cubic perovskite lanthanum aluminum oxide, +1.5% uniaxial strain along [110]
functional: PBE+D3(BJ)
V/N: 11.0 A^3/atom
expt.: unstrained LaAlO3 (Pm-3m): volume = 11.08 Å³/atom (diffraction)

tetragonal Sc6GaC2Bi (P4/mmm), +1% uniaxial strain along [001]
functional: PET-MAD-S 1.6 (machine-learned potential)
V/N: 18.4 A^3/atom

B4P2AsSb (Pmm2), +1% uniaxial strain along [001]
functional: DFT (r2SCAN)
V/N: 13.7 A^3/atom

wurtzite InAs (P63mc), -3% biaxial strain in the (0001) plane
functional: GFN1-xTB (tight binding)
V/N: 27.1 A^3/atom
expt.: unstrained InAs (F-43m): volume = 27.79 Å³/atom (diffraction)

Ga3PAs2 (Imm2)
functional: DFT (r2SCAN)
V/N: 21.9 A^3/atom

rhombohedral In3SbTe6 (R3m)
functional: DFT (LDA)
V/N: 29.8 A^3/atom

wurtzite boron monoarsenide, +1.2% biaxial strain in the (0001) plane
functional: DFT (r2SCAN)
V/N: 14.0 A^3/atom
expt.: unstrained BAs (F-43m): volume = 13.63 Å³/atom (diffraction)

AlN (aluminium nitride), +1.5% biaxial strain in the (0001) plane
functional: MEAM (force field)
V/N: 10.6 A^3/atom
expt.: unstrained AlN (P63mc): volume = 10.43 Å³/atom (diffraction)